Calculated properties

Within PET-OMat-S (machine-learned potential), YVO3 (space group Pm-3m) (remark: not the ground state) is found to have a lowest Γ-point phonon frequency excluding acoustic modes (imaginary reported as negative) of -174.1 cm-1.
Within DFT (PBEsol), wurtzite cadmium sulphide (space group P6_3mc) ((0001) plane strained biaxially by -1%) is found to have an E_strained − E_unstrained of 1.725 meV/atom and a half-trace of the in-plane stress tensor (compression negative) of -0.975 GPa.
alpha-quartz SiO2 (space group P3221) (-1.6% biaxial strain in the (0001) plane) was studied in DFT (LDA), where its ε⊥ (normal to the (0001) plane) equals 0.364 %.
Within SCAN, GaAl2K (space group F-43m) is found to have an E_f of 0.30 eV per atom.
As measured, ThRh3 (Pm-3m) has a formation enthalpy of -241 kJ/mol (high-temperature direct synthesis calorimetry). ThRh3 (space group Pm-3m) was studied in DFT (LDA), where its E_f equals -0.69 eV per atom.
NdSmMg2 (space group Fm-3m) (lattice parameters set to Li2SmNd values) was studied in DFT (PBEsol), where its density of electronic states g(E) within roughly 0.2 eV on either side of the Fermi level equals 4.013 states/eV per atom, its Fermi velocity averaged over the Fermi surface equals 0.768 10⁵ m/s, its spin polarization near EF equals 81.03 % and its highest spin moment of any atom equals 5.790 Bohr magnetons.
When Zr (P63/mmc) is measured, the volume is 23.28 Å³/atom (diffraction). α-zirconium was studied in AM05, where its mean atomic volume equals 22.5 Å³ per atom.
BaHgF4 (space group R-3m) (at 8 GPa) was studied in DFT (PBEsol), where its cell length a equals 4.061 Å, its c-axis lattice parameter equals 19.55 Å, its density ρ equals 7.387 g/cc, its average nearest-neighbor distance ⟨dNN⟩ equals 2.382 Å, its shortest bond length from Hg to its first coordination sphere equals 2.296 Å and its maximum first-shell bond length around mercury equals 2.434 Å.
NiFe2B3 (space group Cmcm) was studied in MACE-MPA-0 (machine-learned potential), where its lowest Γ-point phonon frequency excluding acoustic modes (imaginary reported as negative) equals 145.5 cm-1.
GeSnPCl (space group R3m) was studied in DFT (PBEsol), where its lowest Γ-point phonon frequency excluding acoustic modes (imaginary reported as negative) equals 83.22 cm-1.
Zr2CaBaO6 (space group Imm2) was studied in MACE-MPA-0 (machine-learned potential), where its E_f equals -3.36 eV per atom.
Within DFT (LDA), an isolated sheet of VCl3 (vanadium(III) chloride) (ε_biax = +2.4% in plane) is found to have a WF of 6.00 eV.